Computed values

Q: What does PBE+D3(BJ) give for rock-salt InN (space group Fm-3m) (remark: doubtful)?
A: The density of states within about 0.2 eV of the Fermi energy is 0.015 states/eV per atom.

Task: estimate the MACE-MPA-0 (machine-learned potential) result for CrRh2O4 (space group Fd-3m).
Answer: C11 109.8 GPa, C12 172.6 GPa and C44 4.55 GPa

Q: What does GGA-PBE give for B2 CoAl (space group Pm-3m) (+2% uniaxial strain along [111])?
A: The volume per atom is 11.7 Å^3/atom.

Q: What does GGA-PBE give for zinc metasilicate (ZnSiO3) (space group R32) (+2.4% uniaxial strain along [0001])?
A: The mean transverse strain ε_trans is -0.427 %.

Q: What does r²SCAN give for tellurium (Te) (space group Pm-3m) (at 3 GPa)?
A: The density of states within about 0.2 eV of the Fermi energy is 0.536 states/eV per atom.

Task: estimate the EAM (force field) result for AlCu (space group R-3m) (+0.5% uniaxial strain along [0001]).
Answer: volume per atom 13.0 Å^3/atom
When unstrained AlCu (C2/m) is measured, the volume is 14.03 Å³/atom (diffraction).

Task: estimate the PBE+D3(BJ) result for In4Se3S (space group P3m1) (-1% biaxial strain in the (0001) plane).
Answer: E(ε) − E(0) 1.802 meV/atom and direction-averaged in-plane stress σip (positive for tension) -0.842 GPa

Task: estimate the HSE06@PBE result for In6P5As (space group Cm) (+2% uniaxial strain along [001], other dimensions held).
Answer: theoretical band gap 1.02 eV

Task: estimate the r²SCAN result for Lu2ScInN4 (space group I-4m2).
Answer: volume per atom 12.8 Å^3/atom

Q: What does PBEsol+D3(BJ) give for In3NPAs (space group Imm2) (remark: doubtful: it includes the strain energy of another functional's geometry)?
A: The E_form is -0.03 eV per atom.

Q: What does HSE give for B3 lithium chloride?
A: The theoretical direct band gap is 7.148 eV.
When LiCl (NaCl structure, Fm-3m) is measured, the band gap is 9.4 eV.

Q: What does GGA-PBEsol give for Nb2CN (space group Pmmm) (P4/mmm order)?
A: The volume per atom is 10.7 Å^3/atom.